Computed values

- La6C2BiSb (space group Fm-3m): r2SCAN atomic volume 28.2 A^3/atom
- tetragonal Zr2FeIr2CoAl2 (space group P-4m2, tetragonal), [001] axis strained by +1.5%, remaining dimensions unchanged: HSE06 magnetic moment 0.12 μ_B/atom
- V2MoAl (space group P42/mmc): MS1 electronic density of states near the Fermi level (within about 0.2 eV) 1.239 states/eV per atom
- cubic Sc2IrCu (space group Fm-3m, cubic): HISS bulk modulus 136 GPa
- trigonal Nb3Co8Pt (space group P3m1, trigonal), pressure: 6 GPa: r2SCAN electronic density of states near the Fermi level (within about 0.4 eV) 1.101 states/eV per atom, spin polarization P close to the Fermi level -28.23 %, maximum atom-resolved spin moment 1.703 μ_B
- Ga2Al4AsSb5 (space group Pmm2): r2SCAN calculated E_g (direct) 1.020 eV
- hexagonal HfNi7 (space group P-6m2, hexagonal): PBEsol elastic stiffness constant C13 143.7 GPa, elastic stiffness constant C33 358.3 GPa, elastic stiffness constant C44 63.77 GPa, maximum atom-resolved spin moment 0.329 μ_B, Poisson's ratio (Voigt–Reuss–Hill average) 0.345, longitudinal acoustic velocity (polycrystalline average) 5.344 km s⁻¹
- trigonal Ir3CuAl6 (space group P3m1, trigonal): MACE-MPA-0 (machine-learned potential) lowest zone-centre optic mode frequency (negative when imaginary) 65.85 cm^-1
- monoclinic C6Br4O6Ru2 (space group C2/m, monoclinic), pressure: 4 GPa: HSE06+D3 atomic volume 16.7 A^3/atom
- rhombohedral ordered Cd0.75Zn0.25S0.75Se0.25 (space group R3m, rhombohedral), at the lattice parameters of Pb3ZnS3Se: BEEF-vdW calculated E_g (direct) 0.276 eV
- LuPd3Au (space group P1), P1 order with 39% unlike pairs: HSE06 (remark: doubtful: it includes the strain energy of another functional's geometry) energy relative to the ordered Cm structure 7.669 meV/atom
- rhombohedral ordered Ba0.5Sr0.5SnCl6 (space group R-3m, rhombohedral): r2SCAN (remark: doubtful: it includes the strain energy of another functional's geometry) ΔE_f -1.72 eV atom⁻¹
- trigonal MgLaNi2Al2 (space group P-3m1, trigonal): MACE-MPA-0 (machine-learned potential) elastic stiffness constant C44 30.47 GPa, Poisson's ratio (Voigt–Reuss–Hill average) 0.270, longitudinal acoustic velocity (polycrystalline average) 4.850 km s⁻¹, shear sound speed (polycrystalline) 2.723 km s⁻¹, Debye temperature from elastic constants 340.5 K
- trigonal BaCdO2 (space group P3121, trigonal): HSE06 atomic volume 19.7 A^3/atom [lab value: BaCdO2 (Pnma): volume = 16.86 Å³/atom (diffraction)]
- orthorhombic SbNO2F6 (space group Cmmm, orthorhombic), pressure: 8 GPa: DD-r2SCANH calculated E_g (direct) 9.668 eV, median energy of optical excitations 18.31 eV
- tetragonal Fe6Ga2N (space group P4/mmm, tetragonal), ε_biax = +2.4% in the (001) plane: r2SCAN (remark: doubtful) strain energy E_s 8.979 meV/atom, average in-plane stress (tensile positive) 4.241 GPa